First-principles data

Formula & Symmetry & Case & Functional & Result & observed \\
\hline
In$_2$B$_2$Al$_3$As$_7$ & R3m & -1% biaxial strain parallel to (0001) & PET-OMat-S (machine-learned potential) & volume 22.1 Å³ per atom & - \\
L12 Pt3Sn & Pm-3m & -1% uniaxial strain along [111] & revTPSS & density of states within about 0.2 eV of the Fermi level 0.305 states/eV per atom; mean Fermi velocity 3.125 10⁵ m/s; energy relative to the unstrained cell 1.148 meV/atom; uniaxial stress, positive in tension -2.363 GPa & - \\
Al$_5$In$_3$PAs$_7$ & Pm & - & DFT-r2SCAN & hole mass (harmonic mean over directions) 0.239 m_e; median energy of the optical transitions 4.560 eV & - \\
ZnAu$_3$Y$_4$ & P4/mmm & -1% biaxial strain parallel to (001) & PET-OMAD-S (machine-learned potential) & volume 22.0 Å³ per atom & - \\
Al$_3$Ni$_4$W & I4/mmm & +2% uniaxial strain parallel to [001] & r2SCAN+rVV10 & density of states within about 0.2 eV of the Fermi level 0.534 states/eV per atom; energy relative to the unstrained cell 2.022 meV/atom; uniaxial stress, positive in tension 2.576 GPa & - \\
rock-salt CdO & - & - & rev-vdW-DF2 & volume 13.3 Å³ per atom & volume 12.94 Å³/atom (diffraction) \\
SnCo$_4$Nb$_8$Sb$_3$ & Cm & - & PET-OMat-S (machine-learned potential) & shear modulus (Hill average) 52.07 GPa; Young's modulus (Hill average) 139.8 GPa; Poisson's ratio (Hill average) 0.343; longitudinal speed of sound in a polycrystal 5.044 km/s; transverse speed of sound in a polycrystal 2.467 km/s; elastic Debye temperature 316.3 K & - \\
Ni$_4$Zr$_3$Ge$_2$Si$_2$ & Immm & - & DFT-PBEsol & energy of formation -0.91 eV per atom & - \\
IrRhZnGa & F-43m & - & DFT-PBEsol & lowest optical phonon at the zone centre (negative if imaginary) 162.2 cm⁻¹ & - \\
Sc$_4$AsS$_4$ & C2/m & - & DFT-r2SCAN & elastic Debye temperature 464.5 K & - \\
CH$_4$As$_2$O & P$\bar{4}$2$_1$m & pressure: 3 GPa & PBEsol+D3(BJ) & calculated smallest direct gap 1.183 eV & - \\
NiMnTl$_2$F$_7$ & Imma & - & PBE+U & net moment 0.18 μB per atom & - \\
GeSi7 & Cm & -1.6% biaxial strain in the (010) plane & DFT-r2SCAN & lattice constant a 12.61 Å; lattice constant b 3.897 Å; lattice constant c 6.584 Å; density 2.807 g/cm³; mean distance to the nearest neighbour 2.331 Å; shortest distance from Ge to its first shell of neighbours 2.367 Å & - \\
TlMnF3 & Pm-3m & - & PBEsol+DMFT & largest lasting moment of a d shell in the paramagnet 4.903 μB; largest instantaneous moment of a d shell 4.913 μB & - \\
HfTaAl & P63/mmc & - & DFT-HSE06 & shear modulus (Hill average) 87.92 GPa; Young's modulus (Hill average) 221.2 GPa; elastic constant C11 281.0 GPa; elastic constant C12 116.8 GPa; elastic constant C13 57.81 GPa; elastic constant C33 344.9 GPa & - \\
Zn$_3$Pd$_5$ & Cmmm & -1.5% biaxial strain parallel to (010) & DFT-r2SCAN & volume 14.2 Å³ per atom & - \\